First-principles data

## NaTl2RhF6 (space group Fm-3m)
GGA-PBE results
heat of formation: -1.95 eV per atom

## TlV2O2F5 (space group I4/mmm)
a learned potential, on a structure that the potential relaxed and DFT didn't results
volume of the MLFF-optimized structure without DFT optimization: 13.11 A^3/atom
MLFF formation energy E_form of the MLFF-optimised structure without DFT re-optimisation: -2.620 eV per atom
MLP-predicted formation energy with respect to competing phases for a structure relaxed by the MLP only, without DFT: 50 meV/atom

## vanadyl molybdate (space group No. 85)
r2SCAN+U results
volume: 13.1 A^3/atom
measured: volume 13.30 Å³/atom (diffraction)

## Cs5Na3Se4 (space group R3)
GGA-PBE results
net magnetic moment μ: 0.00 Bohr magnetons per atom

## tin triphosphide (space group No. 166)
GGA-PBE results
heat of formation: -0.04 eV per atom

## YCo4B4 (space group No. 137)
r²SCAN results
volume: 9.6 A^3/atom

## GdCo2IrB2 (space group Cmmm)
r²SCAN results
crystallographic density Dx: 11.53 g/cm^3
formation energy ΔEcp relative to the most competing phases: 28 meV/atom
E_coh per atom: 6.01 eV per atom
density of states at the Fermi energy: 0.20 per eV per atom

## AcTh2PS4 (space group No. 140)
r2SCAN+rVV10 results
net magnetic moment μ: 0.00 Bohr magnetons per atom

## SnP2Se6 (space group No. 146)
r2SCAN+rVV10 results
crystallographic density Dx: 4.64 g/cm^3
formation energy ΔEcp relative to the most competing phases: -49 meV/atom
E_coh per atom: 3.21 eV per atom

## Hg6PtCl4 (space group No. 12)
r2SCAN+rVV10 results
net magnetic moment μ: 0.00 Bohr magnetons per atom

## KVO2F (space group No. 25)
r²SCAN results
net magnetic moment μ: 0.00 Bohr magnetons per atom

## NaGdTiO4 (space group No. 129)
GGA-PBE results
net magnetic moment μ: 0.00 Bohr magnetons per atom

## Hg3O (space group No. 138)
the learned potential PET-MAD, at its own relaxed structure and not DFT's results
MLIP-relaxed volume: 25.02 A^3/atom

## BaZnSiS4 (space group No. 40)
HSE results
calculated min. direct gap: 4.01 eV

## NaInTe2 (space group No. 140)
r²SCAN results
heat of formation: -0.75 eV per atom

## bismuth monobromide (space group No. 12)
r2SCAN+rVV10 results
heat of formation: -0.53 eV per atom

## Li2FeSbO6 (space group No. 146)
GGA-PBE results
crystallographic density Dx: 4.90 g/cm^3
formation energy ΔEcp relative to the most competing phases: 103 meV/atom
E_coh per atom: 4.38 eV per atom

## Ba2CoUO6 (space group No. 225)
r2SCAN+U results
spin polarisation of the current along its most favourable direction: 0.0 %
largest altermagnetic splitting between spin-up and spin-down bands: 0.00 eV
avg. altermagnetic splitting ΔE_avg: 0.000 eV

## In2Cr3O8 (space group No. 12)
a learned potential, on a structure that the potential relaxed and DFT didn't results
volume of the MLFF-optimized structure without DFT optimization: 11.83 A^3/atom
MLFF formation energy E_form of the MLFF-optimised structure without DFT re-optimisation: -1.955 eV per atom
MLP-predicted formation energy with respect to competing phases for a structure relaxed by the MLP only, without DFT: 136 meV/atom

## RbVO3 (space group P4mm)
r2SCAN+rVV10 results
heat of formation: -2.46 eV per atom

## K2BaI4 (space group I-42d), wavelength: 2090
at 2090 nm, r2SCAN carried to HSE06's gap by Miller's rule results
max. d_eff (phase-matched, λ = 2090 nm): 1.05 pm/V
NLO FOM d²/n³ (phase-matched, 2090 nm): 0.18 pm²/V²
powder SHG coefficient at 2090 nm: 1.00 pm/V
maximum second-order NLO coefficient d with the second harmonic co-polarized with the 2090 nm pump: 1.36 pm/V

## Ni6AlSi (space group No. 123)
r²SCAN results
net magnetic moment μ: 0.15 Bohr magnetons per atom

## Cs2NaYBi2 (space group No. 72)
HSE results
calculated min. direct gap: 1.65 eV

## PtIrO4 (space group No. 109)
r²SCAN results
crystallographic density Dx: 11.60 g/cm^3
E_coh per atom: 4.79 eV per atom
density of states at the Fermi energy: 0.339 per eV per atom